Formula, Symmetry, Case, observed, Method, Result
antifluorite dirubidium sulfide, -, at 4 GPa, -, LDA, static relative permittivity 5.2
Se3Sr4Te, "Pm-3m, no. 221", -, -, PBEsol, birefringence (n_e − n_o) 0.000
GeC, R-3m, -1.2% uniaxial strain along [0001], -, PET-OMAD-S (machine-learned potential), atomic volume 12.1 Å3/atom
MgSe3Zn2, "I-4m2, no. 119", -, -, PET-OMAD-S (machine-learned potential), polycrystalline shear modulus in the Voigt-Reuss-Hill approximation 21.65 GPa; modulus of elasticity (Hill average) 57.53 GPa; elastic stiffness coefficient c11 92.29 GPa; elastic stiffness coefficient c12 27.90 GPa; elastic stiffness coefficient c13 46.81 GPa; elastic stiffness coefficient c33 76.19 GPa
B2 AgCd, -, -, volume 18.46 Å³/atom (diffraction), PBEsol, atomic volume 18.1 Å3/atom
CNb2Sn MAX phase, "P6_3/mmc, no. 194", -, -, PBEsol, E_form -0.54 eV/atom
alpha-titanium, -, -, -, MEAM (force field), minimum optical phonon frequency ω_min at the Γ point (imaginary modes negative) 170.4 cm⁻¹
SiC, P3m1, -, "SiC (cubic, beta, F-43m): formation enthalpy -65.3 kJ/mol, or -0.338 eV/atom (298.15 K)", PBE, E_form -0.27 eV/atom
Li8TeS3, Pm-3m, -, -, PET-OMAD-S (machine-learned potential), atomic volume 16.8 Å3/atom
BrLiO3, "R3m, no. 160", -, -, LAK, atomic volume 16.0 Å3/atom
GeNbTa, "P3m1, no. 156", -, -, PBEsol, bulk elastic modulus 169 GPa
MAX-phase InNZr2, -, -, -, PBEsol, atomic volume 17.0 Å3/atom
rock-salt RbBr, Fm-3m, -, "bulk modulus 13 GPa (NaCl structure, 298 K, adiabatic)", PBE, bulk elastic modulus 12 GPa
C2SiTa, "P-6m2, no. 187", -, -, r2SCAN, ρλ along the c-axis 8.681 10⁻¹⁶ Ω m²
CNNaSe, "R3m, no. 160", -, -, GW (G₀W₀@PBE), calculated energy band gap 5.46 eV
CaS4Sr3, "Pm-3m, no. 221", -, -, PBE, polycrystalline shear modulus in the Voigt-Reuss-Hill approximation 33.55 GPa; modulus of elasticity (Hill average) 82.41 GPa; ΔE_mix vs. Fm-3m SrS and Fm-3m CaS 20.71 meV atom⁻¹; Poisson's ratio from the Hill-averaged bulk and shear moduli 0.228; v_L (polycrystal) 5.344 km s⁻¹; aggregate shear-wave velocity V_S 3.171 km s⁻¹